Compound  Space group  Case  Functional  Remark  Result  lab value
orthorhombic PtSi  Pnma  -2% uniaxial strain along [001]  r2SCAN  -  volume 15.0 Å³/atom  unstrained PtSi (Pnma): volume 14.79 Å³/atom (diffraction)
Ag2 As2 La1  P-3m1, No. 164  -  HSE06  -  density of states within about 0.2 eV of the Fermi level 0.481 states/eV per atom; shear modulus (Hill average) 25.13 GPa; Young's modulus (Hill average) 67.56 GPa; elastic constant C11 116.1 GPa; elastic constant C12 48.70 GPa; elastic constant C13 53.75 GPa  -
AlB2-type zirconium diboride  -  -  r2SCAN  without LO-TO splitting  highest zone-center phonon frequency 774 cm-1  -
Bi1 Mg4 N6 Nb1  Cm, No. 8  -  r2SCAN  doubtful: two programs disagree under PBEsol  long-wavelength refractive index (mean over directions) 2.390  -
As2 Be2 Li1 Na1  P-3m1, No. 164  -  HSE12  -  calculated band gap 2.28 eV  -
As1 Ca1 Li1  P4/nmm, No. 129  -  DD-r²SCANH  -  calculated smallest direct gap 2.265 eV  -
As3 Ga2 In2 Sb1  Amm2, No. 38  -  PBEsol  -  elastic Debye temperature 256.0 K  -
Hf1 In1 Pd2  Fm-3m, No. 225  -  r2SCAN  -  lowest optical phonon at the zone centre (negative if imaginary) 89.09 cm⁻¹  -
Ag2 Cs1 K1 O4  C2, No. 5  -  MACE-MPA-0 (machine-learned potential)  -  shear modulus (Hill average) 9.22 GPa; Young's modulus (Hill average) 24.45 GPa; highest zone-centre vibration of the computed cell 524.2 cm⁻¹; energy of mixing from CsAgO2 and KAgO2 in the C2/c structure 12.34 meV/atom; Poisson's ratio (Hill average) 0.326; longitudinal speed of sound in a polycrystal 3.041 km/s  -
Au2 Ba1 Zn2  I4/mmm, No. 139  -  HSE06  -  bulk modulus 57 GPa  -
Cu1 Ir2 Sc4  R-3m, No. 166  -  PBEsol  -  volume 18.2 Å³/atom  -
Pt1 Ta1  Pmma, No. 51  +2% strain applied along the [001] axis  PBEsol  without LO-TO splitting  highest zone-center phonon frequency 183 cm-1  -
Mg3 Se1 Te5 Zn3  Cm, No. 8  -  r²SCAN+rVV10  without LO-TO splitting  highest zone-center phonon frequency 283 cm-1  -
Ag1 Ni1 Sn8  C222, No. 21  -  r2SCAN  -  calculated band gap 0.00 eV  -
Nb2 Se4 Te2 Zr1  P3m1, No. 156  -  rVV10  without LO-TO splitting  highest zone-center phonon frequency 269 cm-1  -
Cd3HgMn2Te6  P3m1  on the lattice of Cd3HgZn2Te6  r²SCAN+rVV10  -  calculated band gap 0.66 eV  -
Ag1 Au3 Ta4 Zr4  I4mm, No. 107  -  PBEsol  -  longitudinal speed of sound in a polycrystal 4.256 km/s; transverse speed of sound in a polycrystal 2.127 km/s; elastic Debye temperature 267.9 K  -
YRhPt  Imma  -  HSE06  doubtful: it includes the strain energy of another functional's geometry  formation energy -1.06 eV/atom  -
Ge1 Mo1 Si1  P3_212, No. 153  +1.5% biaxial strain in (0001), no Poisson relaxation  r²SCAN+D3(BJ)-ATM  -  energy relative to the unstrained cell 8.635 meV/atom; mean in-plane stress, positive in tension 6.318 GPa  -
O2 S2 Sb4 Se1 Te1  Cm, No. 8  +2% strain applied along the [010] axis  rVV10  without LO-TO splitting  highest zone-center phonon frequency 534 cm-1  -
Mg1 Se2 Zn1  R-3m, No. 166  -  r2SCAN  -  mean electron effective mass 0.23 m_e  -
Cd4Cu4As3P  I4mm  -  PET-OMAD-S (machine-learned potential)  -  elastic constant C44 17.27 GPa; Poisson's ratio (Hill average) 0.424  -
B2 Ba2 O6 Sr1  R-3m, No. 166  -  PET-OMAD-S (machine-learned potential)  without LO-TO splitting  highest zone-center phonon frequency 1199 cm-1  -
As4 Cs1 Rb1 V2  F-43m, No. 216  -  r2SCAN  -  formation energy -0.38 eV/atom  -
C2 Nb1 Ti1  Pmmn, No. 59  at the lattice parameters of ZrTiC2  HSE06  -  density of states within about 0.2 eV of the Fermi level 0.275 states/eV per atom  -
Si7 Sn1  Amm2, No. 38  -  mTASK  -  calculated band gap 0.82 eV  -
CdI2-type vanadium diiodide  -  -  HSE06+BSE  -  binding energy of the lowest direct exciton 2.617 eV; energy of the lowest bright exciton 2.991 eV  -
ZnRh2Ga  Fm-3m  -  AM05  -  lowest optical phonon at the zone centre (negative if imaginary) 190.3 cm⁻¹  -
Ca2PtO4  Cmmm  -  PBEsol  -  lowest optical phonon at the zone centre (negative if imaginary) 117.1 cm⁻¹; mean electronic relative permittivity 4.369; long-wavelength refractive index (mean over directions) 2.090  -
Au2 Bi2 Cs1 K1 Rb2  Pm, No. 6  -  r2SCAN  -  mean distance from K to its 7 nearest neighbours 3.714 Å; mean distance from Rb to its 7 nearest neighbours 3.793 Å  -
GaScIn2N4  Cm  -2% biaxial strain in the (100) plane  PBEsol  without LO-TO splitting  highest zone-center phonon frequency 621 cm-1  -
O4 Si1 Sn1  I-4, No. 82  under 2.5 GPa pressure  PBEsol  -  volume 15.9 Å³/atom  -